First-principles data

r²SCAN+rVV10 run on pyrite-type MgTe2 in No. 205 finished: computed least direct gap = 1.35 eV
r²SCAN run on Al2Pd2La in No. 129 finished: plasma energy in r2SCAN = 4.31 eV, resistivity at 300 K of a square wire 8 nm wide in r2SCAN = 51.7 μΩ cm, phonon-limited resistivity at 77 K by Ziman's formula in r2SCAN = 10.69 μΩ cm, Drude lifetime of the electrons at 300 K in r2SCAN = 5.0 fs, rise of the phonon-limited resistivity with temperature at 300 K = 0.350 % per K, ratio of the highest to the lowest resistivity by direction in r2SCAN = 3.02
r²SCAN run on wurtzite-stannite CdCu2SiSe4, (2 3 0)-oriented surface (remark: perhaps lowered by a distortion) finished: surface energy = 0.3 J/m2
r²SCAN+rVV10 run on Rh2SrSb2 in No. 129, (1 0 1)-oriented surface finished: work function = 3.3 eV
r²SCAN run on ordered Sr0.5Ca0.5Ga2O4 in No. 44 finished: lattice thermal conductivity along a at 300 K by the Boltzmann equation in r2SCAN = 1.64 W/(m K), lattice thermal conductivity along b at 300 K by the Boltzmann equation in r2SCAN = 1.54 W/(m K), lattice thermal conductivity along c at 300 K by the Boltzmann equation in r2SCAN = 1.67 W/(m K), free path beyond which half of the heat is carried at 300 K by the Boltzmann equation in r2SCAN = 5.0 nm, mean lattice thermal conductivity with one isotope of each element at 300 K by the Boltzmann equation in r2SCAN = 1.62 W/(m K), share of the heat-carrying phonons' scattering that is by four-phonon collisions at 300 K by the Boltzmann equation in r2SCAN = 24.1 %
r²SCAN run on SnZr2N in No. 194, (10-12)-oriented surface finished: surface energy = 1.5 J/m2
r²SCAN run on BiCu3Se4 in I-42m finished: free path beyond which half of the heat is carried at 300 K by the Boltzmann equation in r2SCAN = 30.8 nm, share of the heat-carrying phonons' scattering that is by four-phonon collisions at 300 K by the Boltzmann equation in r2SCAN = 12.8 %
HSE06 run on perite (BiPbO2Cl) finished: computed band gap = 3.0 eV [measured: optical gap = 2.45 eV (at an unstated temperature, by diffuse reflectance, on a powder)]
r²SCAN+rVV10 run on Sc4BiTe3 in No. 139 finished: width of the hyperbolic range of photon energy = 0.00 eV, chroma C* = 7, lightness L* = 60, redness a* = 1, yellowness b* = -7, least plasma energy over polarisations = 3.40 eV
r²SCAN run on PdNiSi2 in No. 11 finished: density = 6.86 g/cm³, energy above competing phases = 38 meV/atom, cohesive energy = 4.99 eV/atom, states at Fermi level = 0.32 per eV per atom
r²SCAN run on AlTi2N in No. 194 finished: formation energy = -1.3 eV/atom
r²SCAN run on Ta2B in No. 140 finished: spin polarisation of the current, negative for the minority spin = 0.00 %, lowest plasma frequency of any direction = 3.69 eV, highest plasma frequency of any direction = 6.03 eV, resistivity times mean free path = 12.4 10⁻¹⁶ Ω m², resistivity times mean free path, along the best axis = 7.6 10⁻¹⁶ Ω m², resistivity times mean free path, along the worst axis = 18.2 10⁻¹⁶ Ω m²
r²SCAN, with independent particles run on RhTaSi in No. 62 finished: film's extinction coefficient k at 365 nm = 2.70, film's refractive index n at 365 nm = 3.00
the Bethe-Salpeter equation for an X-ray absorption spectrum (on r²SCAN's bands) run on Zn2TeS in Cm finished: cross-section at the first peak of the S K edge by the Bethe-Salpeter equation = 0.29 Mb
r²SCAN+U run on WZrO4 in No. 141 finished: magnetic moment = 0.3 μB/atom
HSE06 run on Zn2PI in I-42d finished: volume = 26 Å³/atom